r2SCAN+rVV10 run on CuCl2 (space group No. 29) finished: calculated least direct gap = 1.01 eV
PBE run on CrBO3 (space group No. 15) finished: net moment = 0.00 μB/atom
r2SCAN run on BaSmIr (space group No. 57) (remark: 4f moments left out) finished: net moment = 0.00 μB/atom
r2SCAN+U run on CoPt3O4 (space group C2/m) finished: bulk modulus = 182 GPa
r2SCAN run on GdRh3C (space group No. 221) finished: shear modulus = 76 GPa, Young's modulus = 203 GPa
r2SCAN run on Zr2SiP6 (space group P-62m), no spin finished: density = 4.29 g/cm³, cohesive energy = 4.56 eV/atom, states at Fermi level = 0.234 per eV per atom
PBE0 run on BaPbF4 (space group No. 31), no spin finished: calculated band gap = 6.75 eV
PBE run on Lu7Pt2Sb2 (space group No. 44) finished: net moment = 0.00 μB/atom
r2SCAN run on Ti2TcRu (space group No. 225) finished: shear modulus = 99 GPa, Young's modulus = 258 GPa
r2SCANh run on perovskite CsCaH3 finished: calculated least direct gap = 4.32 eV, density = 3.00 g/cm³, energy above competing phases = 5 meV/atom
r2SCAN run on RuReCl6 (space group P-31m) finished: density = 4.07 g/cm³, energy above competing phases = 49 meV/atom, cohesive energy = 3.48 eV/atom
r2SCAN run on YCo2Ni (space group No. 166) finished: density = 7.65 g/cm³, energy above competing phases = 32 meV/atom, cohesive energy = 4.73 eV/atom, states at Fermi level = 0.50 per eV per atom
r2SCAN run on EuPtAl2 (space group No. 63) finished: volume = 21.1 Å³/atom
PBE run on W4Al (space group R-3m) finished: net moment = 0.00 μB/atom
r2SCAN run on CuMnFeS3 (space group No. 8) finished: density = 3.94 g/cm³, energy above competing phases = 23 meV/atom, cohesive energy = 4.15 eV/atom
HSE06 run on RbAl2F7 (space group No. 123) finished: calculated least direct gap = 10.06 eV, density = 3.43 g/cm³, energy above competing phases = 2 meV/atom
PBE run on Ce2Sc2Si2N (space group No. 139) finished: density = 5.03 g/cm³, energy above competing phases = -2 meV/atom, cohesive energy = 5.50 eV/atom, states at Fermi level = 1.92 per eV per atom
r2SCAN run on Ag3SbS4 (space group I-42m) finished: net moment = 0.00 μB/atom
r2SCAN run on Zr3Ta5V16 (space group P-43m) finished: energy of formation = -0.02 eV/atom
r2SCAN run on α-ThSi2-type CaSi2 finished: net moment = 0.00 μB/atom
r2SCAN+rVV10 run on K2Co(CO3)2 (space group No. 2) finished: net moment = 0.00 μB/atom
r2SCAN run on AlWO4 (space group C2/m) finished: volume = 9.9 Å³/atom; vs experimental value: volume 9.78 Å³/atom (diffraction)
r2SCANh run on Ra2AcSbO6 (space group No. 87) finished: energy of formation = -2.77 eV/atom
r2SCAN+U run on Ca2Ni3O6 (space group No. 12) finished: energy of formation = -1.82 eV/atom